According to DFT (r2SCAN), Ta10MoW (C2/m) (-1.5% biaxial strain in the (001) plane) has a DOS near E_F (about ±0.4 eV) of 1.054 states/eV per atom, a ΔE vs. the undeformed cell of 6.975 meV/atom and an average in-plane normal stress (+ tensile, − compressive) of -4.390 GPa.
According to DFT (PBEsol), ScNiGe (P6_3mc, No. 186) has a DOS near E_F (about ±0.2 eV) of 0.628 states/eV per atom, a ħω_p (directional average) of 4.464 eV, a free-carrier plasma energy in the ab plane of 4.064 eV, an intraband plasma energy for polarisation parallel to the c axis of 5.171 eV, a (ρλ)_avg over directions of 10.14 10⁻¹⁶ Ω m² and a product of resistivity and electron mean free path in the ab plane of 14.35 10⁻¹⁶ Ω m².
At the DFT (r2SCAN) level, cubic LaAlO3 (Pm-3m) shows an average ε_∞ of 4.451, a n_avg (long-wavelength limit, mean over directions) of 2.110 and a n_e − n_o of 0.000. In experiments on LaAlO3 (perovskite, R-3c), the electronic permittivity is 4.51 (single crystal, FTIR reflectivity with factorized TO-LO fit). In experiments on LaAlO3 (phase not stated), the refractive index is 4.98 (at 299792 nm, at 1 THz).
At the TASK level, ScGaAl2N4 (Cm, No. 8) shows a theoretical energy gap of 4.39 eV.
At the DFT (PBEsol) level, CoCuPd8 (Cmmm, No. 65) shows a frequency of the lowest Γ-point optical mode (negative values denote imaginary frequencies) of 88.52 cm-1.
According to BEEF-vdW, VTaC2 (P4mm) has a theoretical energy gap of 0.00 eV.
According to PBEsol+DMFT, ZrTiBSe (P-6m2, No. 187) has a largest paramagnetic-state d-shell local moment at long times of 0.111 μ_B, a largest equal-time local magnetic moment of any d shell of 1.554 μ_B and a QP mass enhancement of 1.095.
According to optB88-vdW, NaSrP (F-43m, No. 216) (remark: doubtful) has a directionally averaged hole effective mass (harmonic mean) of 1.295 m_e.